Calculated properties

HfO₂ (Pbca) by rSCAN -> computed smallest direct gap 4.445 eV [lab value: HfO2 (phase not stated): smallest direct gap = 5.9 eV]
Li₂CaSiO₄ (I-42m), (100) surface plane, 5.0 Å film by HSE06@PBE -> computed smallest direct gap 5.204 eV
Sb₂Se₃ (Pnma), sheet, 3 layers by HSE06@PBE -> computed smallest direct gap 1.337 eV [lab value: bulk Sb2Se3 (orthorhombic, Pnma): smallest direct gap = 1.17 eV (298 K)]
A-type Lu2O3 (P-3m1), (0001) surface, 11.5 Å film by PBEsol -> computed smallest direct gap 3.637 eV [lab value: bulk Lu2O3 (cubic, Ia-3): band gap = 5.8 eV]
LiInO₂ (I4₁/amd) by r²SCAN -> computed smallest direct gap 3.208 eV
HfTiO₄ (I4₁md), (110) surface plane, 9.4 Å film by optB88-vdW (remark: doubtful) -> computed smallest direct gap 1.243 eV
Ge₃Sn (P-3m1), (10-10) surface plane, 14.4 Å film, hydrogen-capped by PBE -> computed smallest direct gap 0.163 eV
InAlPSb (P3m1), (11-20) surface plane, 4.3 Å film by PBE -> computed smallest direct gap 1.637 eV
ε-FeSi (P213) by HSE06 (remark: doubtful: the step to a band edge, which was taken from another method's bands, may not hold here) -> computed smallest direct gap 1.424 eV [lab value: smallest direct gap = 0.08 eV (single crystal, 4.2 K, infrared reflectivity and THz spectroscopy)]
Li2SiO3 (Cmc21), (110) surface, 13.7 Å film by PBE -> computed smallest direct gap 4.742 eV
GeSi₂ (P-3m1), (11-20) surface plane, 5.8 Å film, hydrogen-capped by HSE06@PBE -> computed smallest direct gap 2.114 eV
ZrSiO4 (I41/amd), (110) surface, 4.7 Å film by PBE -> computed smallest direct gap 4.064 eV
InAlO₃ (R3c), (11-20) surface plane, 10.4 Å film by HSE06@PBE -> computed smallest direct gap 3.246 eV
CsNaF₂ (R-3m), (11-20) surface plane, 9.5 Å film by HSEsol -> computed smallest direct gap 5.998 eV
HfSiO4 (Cmmm), (010) surface, 13.0 Å film by PBE0@PBE -> computed smallest direct gap 4.145 eV
Li₄SiGeO₆ (Cm), (010) surface plane, 9.5 Å film by HSE06@PBE -> computed smallest direct gap 6.035 eV
MgZnO₂ (P3m1), (11-20) surface plane, 9.8 Å film by r2SCAN+rVV10 -> computed smallest direct gap 2.538 eV [lab value: MgZnO2 (alloy, P63mc): band gap = 4.5 eV (film)]
Zn₂SiO₄ (Pbam), (010) surface plane, 14.0 Å film by PBE0 -> computed smallest direct gap 4.568 eV [lab value: bulk Zn2SiO4 (willemite, R-3): band gap = 5.4 eV]
orthorhombic tridymite (SiO₂) (C222₁) by BLYP -> computed smallest direct gap 5.860 eV [lab value: SiO2 (P42/mnm): optical gap = 8.75 eV (single crystal, 290 K, optical absorption threshold)]
HfZrO₄ (I4₁/a) by r²SCAN -> computed smallest direct gap 4.826 eV
InGaN₂ (Cm) by HSE06@PBE -> computed smallest direct gap 1.663 eV [lab value: In0.5Ga0.5N (alloy, wurtzite, P63mc): band gap = 1.75 eV (film, 295 K, optical absorption)]
LiGaS₂ (I-42d), (110) surface plane, 6.0 Å film by PBE -> computed smallest direct gap 2.723 eV [lab value: bulk LiGaS2 (Pna21): band gap = 4.15 eV]
MgCd2O3 (P3m1) by HSE06@PBE -> computed smallest direct gap 1.579 eV
Sn₃GeSe₈ (P2/m) by HSE06@PBE -> computed smallest direct gap 0.860 eV